Simulation summary

mercury indium gallium selenide HgInGaSe4 (C2) by PBE0@PBE → calculated band gap 2.29 eV
ruthenium boride RuB2 (Pmmn), (100) face, 7.1 Å thick layer by rVV10 → calculated band gap 0.00 eV; vs measured: bulk RuB2 (Pmmn): band gap 0 eV (a metal, no gap)
ordered In0.5Al0.5N (Pmc21) by HSE06@PBE → calculated band gap 2.50 eV; vs measured: In0.5Al0.5N (alloy, wurtzite, P63mc): optical gap 2.56 eV (film, sputtered on sapphire, degenerate n-type 10^20-10^21 cm-3, Burstein-Moss shifted)
HfZrGeSiO8 (I-4) by HSE06@PBE → calculated band gap 6.23 eV
SnSSe (P3m1) by LDA → calculated band gap 0.39 eV; vs measured: SnSSe (alloy, P-3m1): band gap 1.59 eV (nanostructure, diffuse reflectance)
In2SbBi (R3m) by HSE06 → calculated band gap 0.00 eV
BiSbSe2Te (R3m), two-dimensional (2D) nanosheet, 2 layers thick by HSE03 → calculated band gap 0.82 eV; vs measured: bulk BiSbSe2Te (alloy, R-3m): band gap 0.26 eV (5 K, onset of infrared transmittance)
Si2GeO6 (C2) by PBE0@PBE → calculated band gap 7.47 eV
Sb3Al2GaP2As4 (Cm) by PBEsol → calculated band gap 0.00 eV
calcium germanide Ca2Ge (Pnma), (010) face, 4.8 Å thick layer by LDA → calculated band gap 0.31 eV
CuTe2I (P21/c) by HSE06 → calculated band gap 1.55 eV; vs measured: optical gap 1.2 eV (single crystal, 298 K, spectral reflectance)
In3P2Sb(100) surface (I-4m2), 6.5 Å thick layer by HSE06 → calculated band gap 0.66 eV
α-NaS by PBE → calculated band gap 0.75 eV
titanium tin sulfide TiSnS4 (Imma), (110) face, 7.6 Å thick layer by PBE+rVV10L → calculated band gap 0.62 eV
ordered GaTe0.5Se0.5, two-dimensional (2D) nanosheet by r²SCAN+rVV10 → calculated band gap 1.70 eV
InAlO3 (Cm) by PBE → calculated band gap 2.13 eV
CsPbBr2Cl (P4/mmm) by GW (G0W0 from PBE) → calculated band gap 2.91 eV; vs measured: CsPbBr2Cl (phase not stated): band gap 2.57 eV (polycrystal)
Pt-Au-Sn compound PtAuSn8 (C222) by PBEsol → calculated band gap 0.00 eV
GaAl3 (P21/m) by PBE → calculated band gap 0.00 eV
Si(110) surface, 7.7 Å film with H-terminated surfaces by PBE → calculated band gap 1.24 eV; vs measured: bulk Si (Fd-3m): band gap 1.09 eV (300 K, thermal gap)
ordered Sb2SeS0.5Te1.5 (C2/m) by HSE06 (remark: doubtful: the step to a band edge, which was taken from another method's bands, may not hold here) → calculated band gap 0.00 eV
MgCdZn6O8 (Imm2) by HSE06@PBE → calculated band gap 2.51 eV
Mg-Zr compound MgZr (R-3m), (11-20) face, 10.6 Å thick layer by WC → calculated band gap 0.00 eV
Zr-Pt-Zn compound Zr4PtZn (C2/m), (100) face, 5.4 Å thick layer by PBEsol → calculated band gap 0.00 eV